First-principles data

With PBEsol, we obtain for lithium oxide (Fm-3m) (biaxially strained by +3.6% in the (001) plane) a lowest optical phonon at the zone centre (negative if imaginary) of 390.6 cm⁻¹, a mean electronic relative permittivity of 2.955, a long-wavelength refractive index (mean over directions) of 1.719 and a birefringence (extraordinary less ordinary index) of 0.006. When unstrained Li2O (Fm-3m) is measured, the electronic permittivity is 2.68 (infrared reflectivity). When unstrained Li2O (cubic, Fm-3m) is measured, the refractive index is 1.644 (at 589 nm, 298 K).
With LDA, we obtain for In3Te4 (Fd-3m) a lowest optical phonon at the zone centre (negative if imaginary) of 16.89 cm⁻¹.
Calculations on Ta4NBr (P4mm) with MACE-MPA-0 (machine-learned potential) yield a lowest optical phonon at the zone centre (negative if imaginary) of 31.59 cm⁻¹.
With PBEsol, we obtain for CaCuP (P63/mmc) (+3% uniaxial strain along [0001]) a lowest optical phonon at the zone centre (negative if imaginary) of 95.11 cm⁻¹.
With SevenNet-0 (machine-learned potential), we obtain for Ca3NAs (Pm-3m) (on the lattice of Ca3NP) a lowest optical phonon at the zone centre (negative if imaginary) of 92.14 cm⁻¹.
Calculations on KTlCl2 (P-3m1) with PBEsol yield a lowest optical phonon at the zone centre (negative if imaginary) of 40.34 cm⁻¹, a mean electronic relative permittivity of 3.262, a long-wavelength refractive index (mean over directions) of 1.806 and a birefringence (extraordinary less ordinary index) of -0.014.
Calculations on FeCoB2 (P2_1/m) with PET-OMat-S (machine-learned potential) yield a lowest optical phonon at the zone centre (negative if imaginary) of 197.7 cm⁻¹.
Calculations on tetragonal barium titanate (P4mm) (at 4 GPa) with optB88-vdW yield a lowest optical phonon at the zone centre (negative if imaginary) of -135.6 cm⁻¹.
Calculations on CaSrO4 (I422) (-1.5% uniaxial strain along [001]) with CHGNet 0.3.0 (machine-learned potential) yield a lowest optical phonon at the zone centre (negative if imaginary) of 68.90 cm⁻¹.
With PBEsol, we obtain for ordered HgSe0.5Te0.5 (R3m) (keeping the Cd2SeTe lattice) a lowest optical phonon at the zone centre (negative if imaginary) of 17.05 cm⁻¹.
With EAM (force field), we obtain for CoAg3 (Pmmm) a lowest optical phonon at the zone centre (negative if imaginary) of 81.30 cm⁻¹.
With LDA, we obtain for AlB2-type hafnium diboride (P6/mmm) a lowest optical phonon at the zone centre (negative if imaginary) of 462.2 cm⁻¹.
With rigid-ion Morse (force field), we obtain for ordered Ge0.5Sn0.5O2 (Cmmm) (+3% uniaxial strain parallel to [010]) a lowest optical phonon at the zone centre (negative if imaginary) of 149.9 cm⁻¹.
With PBEsol, we obtain for KLaTi2O6 (Amm2) (+1% equibiaxial strain in (001), other strain components zero) a lowest optical phonon at the zone centre (negative if imaginary) of -59.95 cm⁻¹.
Calculations on AlCu (P-6m2) with LDA yield a lowest optical phonon at the zone centre (negative if imaginary) of 180.7 cm⁻¹.
With r2SCAN, we obtain for TaW (Cmmm) (+3% uniaxial strain parallel to [100]) a lowest optical phonon at the zone centre (negative if imaginary) of 143.3 cm⁻¹.
Calculations on cupric oxide (P4_2/mmc) with PBEsol yield a lowest optical phonon at the zone centre (negative if imaginary) of 167.2 cm⁻¹.
Calculations on delta-AuSn (P63/mmc) with PBEsol yield a lowest optical phonon at the zone centre (negative if imaginary) of 53.75 cm⁻¹.
Calculations on zirconium diselenide (P-3m1) with CHGNet 0.3.0+D3(BJ) (machine-learned potential) yield a lowest optical phonon at the zone centre (negative if imaginary) of 114.3 cm⁻¹.
Calculations on zirconium disilicide (Fddd) (keeping the TaSi2 lattice) with PBE yield a lowest optical phonon at the zone centre (negative if imaginary) of 178.9 cm⁻¹.
Calculations on LiPdGa2 (Fm-3m) (at 10 GPa) with PBEsol yield a lowest optical phonon at the zone centre (negative if imaginary) of 179.4 cm⁻¹.
Calculations on Na4SSe (P4/mmm) (-2% biaxial strain in the (001) plane) with r2SCAN+D3(BJ) yield a lowest optical phonon at the zone centre (negative if imaginary) of 125.4 cm⁻¹.
With LDA, we obtain for ordered CdSe0.5Te0.5 (R-3m) (keeping the Sn2SeTe lattice) a lowest optical phonon at the zone centre (negative if imaginary) of -64.08 cm⁻¹.
With LDA, we obtain for In2AlAsSb2 (Imm2) a lowest optical phonon at the zone centre (negative if imaginary) of 38.12 cm⁻¹.